First-principles data

Crystal  Symmetry  System  experiment  Method  Remark  Result
Al₄P₂AsSb  Pmm2  -  -  GFN1-xTB (tight binding)  -  compression modulus 69 GPa
MgHgSeTe  P3m1  -  -  WC  -  formation energy per atom -0.62 eV/atom
ordered Cu₂Sb₀.₅As₀.₅  P4mm  -2% uniaxial strain along [100]  -  PET-OMAD-S (machine-learned potential)  -  E_strain 1.873 meV/atom; uniaxial tensile stress (negative in compression) -1.958 GPa
cubic ZnS  -  -  band gap = 3.7 eV (295 K, optical transmission)  DFT-LDA  -  calculated electronic band gap 2.11 eV
Au₃InSn₄  P-3m1  -  -  DFT-LDA  -  formation energy per atom -0.07 eV/atom
NaAgO  I4/mmm  -  -  PBE+D4  -  hole effective mass (harmonic mean over directions) 2.865 m0
Mg₂PBr  P3m1  -2.4% biaxial strain in the (0001) plane  -  GGA-PBE  -  ε_zz (z normal to the (0001) plane) 1.122 %
zinc-blende GaAs  F-43m  +0.75% biaxial strain in the (110) plane  unstrained GaAs (F-43m): highest zone-centre phonon = 269 cm⁻¹ (far-infrared ellipsometry)  GFN1-xTB (tight binding)  without LO-TO splitting  maximum zone-center phonon frequency (no LO-TO splitting) 211 cm⁻¹
Fe₃N₄  Fd-3m  -  -  GGA-PBEsol  doubtful: a reported test of magnetic order or of stability may not show what is said of it  net spin moment 0.41 μB/atom
TiPt₂Se₆  P-3m1  -1.2% biaxial strain in the (0001) plane  -  GFN1-xTB (tight binding)  -  volume 18.5 A^3/atom
BaMg₂P₂  P-3m1  -  -  WC  -  volume 24.6 A^3/atom
cubic Rb₂KGaF₆  -  -  -  GGA-PBEsol  doubtful  average nearest-neighbor distance ⟨d_NN⟩ 2.223 angstrom; ⟨d_NN⟩ (Ga site, 6-fold coordination) 1.927 angstrom
SiSn  R-3m  -  -  r²SCAN  -  D(E) averaged from about 0.2 eV below to about 0.2 eV above E_F 0.199 states/eV per atom
Cs₂Sr₂BrCl₅  I4/mmm  -  -  SevenNet-0 (machine-learned potential)  -  lowest optical phonon frequency at Γ (imaginary shown as negative) -46.60 cm⁻¹
Dy₂MnCu₆Zn₃  P2/m  -  -  GGA-PBE  -  a 5.092 angstrom; b 4.187 angstrom; unit-cell edge length c 8.906 angstrom; angle β between the conventional lattice vectors a and c 90.10 degrees
EuB2Si2  I4/mcm  -  -  PBE+U  -  net spin moment 0.00 μB/atom